Computed values

With GGA-PBE, we obtain for HfZrC2 (hafnium zirconium carbide) in R-3m (remark: doubtful) an electronic DOS in a window of about ±0.4 eV centered on the Fermi energy of 0.142 states/eV per atom.
With GGA-PBEsol, we obtain for a (100) slab of MgZnF4 (magnesium zinc fluoride) in P-421m (7.1 Å thick layer) an electron affinity (EA) of 3.77 eV.
Calculations on the Pb2SSe (11-20) surface in R-3m (8.5 Å thick layer) with GGA-PBEsol yield a computed band gap of 1.14 eV. Experiment gives bulk PbS0.5Se0.5 (alloy, Fm-3m) a band gap of 0.33 eV (300 K).
With GGA-PBEsol, we obtain for a (001)-oriented slab of ThSb (thorium monoantimonide) (approximately 13 Å thick, with Sn on the outermost Sb sites) a mean nearest-neighbour (NN) spacing of 3.119 Å, a geometric thickness (center to center of the outermost atoms) of 9.818 Å and a nearest-neighbour distance from a substitution site to the rest of the slab of 3.169 Å.
Calculations on a (11-20) slab of BP (boron monophosphide) in R-3m (8.1 Å thick layer) with HSE yield an ionisation energy of 5.87 eV.
With GGA-PBEsol, we obtain for Na3LiTa4O12 (sodium lithium tantalum oxide) in R32 (remark: doubtful) a harmonic mean of the directional hole effective masses of 4.137 m_0.
With GGA-PBE, we obtain for a (10-10) slab of Sc2GaN3 (scandium gallium nitride) in P-3m1 (5.5 Å thick layer) a computed band gap of 1.99 eV.
With PBE+D3, we obtain for Sn4SSe7 in Pm a me* of 0.28 m_0.
Calculations on a neutral Al vacancy in TaAl in R-3m (32-atom cell, Ta-rich) with GGA-PBE (remark: doubtful) yield a defect formation enthalpy ΔHf of 2.38 eV.
Calculations on HfZrS4 (hafnium zirconium sulfide) in P-1 with PBE+D3(BJ) yield a volume per atom of 21.7 Å^3/atom.
With r²SCAN, we obtain for WHf2MoS5Se3 in Pm an electronic DOS in a window of about ±0.4 eV centered on the Fermi energy of 0.476 states/eV per atom.
With LDA, we obtain for an Ag-on-Li substitution in wurtzite lithium bromide (site fraction 1/18) a substitution energy of 2.70 eV.
With revTPSS, we obtain for YAl4N5 (yttrium aluminum nitride) in I4/m a harmonic mean of the directional hole effective masses of 0.453 m_0.
With GGA-PBE, we obtain for a (001) slab of Ni-Cu compound Ni2Cu3 in C2/m (8.0 Å thick layer) a γ_surf of 2.26 J/m^2.
Calculations on Sc2InGaO6 (scandium indium gallium oxide) in P-3m1 with GGA-PBEsol yield a computed largest spacing between adjacent energy levels near the Fermi level of 2.122 eV and a computed E_gap (HOMO-LUMO) of 2.122 eV.
With revPBE, we obtain for a (010) slab of Zr-Nb compound ZrNb2 in Fmmm (9.9 Å thick layer) (remark: doubtful) a DOS at EF of 1.565 states/eV per atom.
With GGA-PBE, we obtain for RuAl2N3 (ruthenium aluminum nitride) in Pmmn (remark: doubtful: it includes the strain energy of another functional's geometry) a ΔHf of -0.53 eV atom⁻¹.
Calculations on a nanosheet of CdTeMoO6 in P-421m (layer count 1) with GGA-PBEsol yield an ionisation energy of 7.97 eV.
With r2SCAN+D3(BJ), we obtain for a nanosheet of Sb6SSe4Te4 in Cm (2L) (remark: doubtful) an electron affinity (EA) of 4.79 eV.
With GGA-PBE, we obtain for the Li-Au-Cd compound Li2AuCd in Fm-3m an electronic DOS in a window of about ±0.4 eV centered on the Fermi energy of 0.293 states/eV per atom.
Calculations on InGa2Al2As5 (indium gallium aluminum arsenide) in R3m with GGA-PBEsol yield a cell parameter a of 4.067 Å and a unit-cell parameter c of 49.93 Å.
Calculations on a (010) slab of HfZr2N3 (hafnium zirconium nitride) in Immm (9.1 Å thick layer) with r²SCAN yield a mean nearest-neighbour (NN) spacing of 2.205 Å, a vertical distance between the film's topmost and bottommost nuclei of 6.947 Å and a min. internuclear distance of 2.121 Å.
With revPBE+D3(BJ), we obtain for ZB indium monophosphide a polycrystalline P-wave velocity of 4.783 km/s, a polycrystalline shear wave velocity of 2.547 km/s and a Debye characteristic temperature from elastic data of 287.4 K. Experiment gives it a longitudinal speed of sound of 5.13 km/s (zincblende, 300 K), a transverse speed of sound of 3.1 km/s and a Debye temperature of 321 K (zincblende, 300 K).
With PBE+D3(BJ), we obtain for a Se-on-Te substitution in MoReS3Te in P3m1 (site fraction 1/4) a substitution energy of -0.70 eV.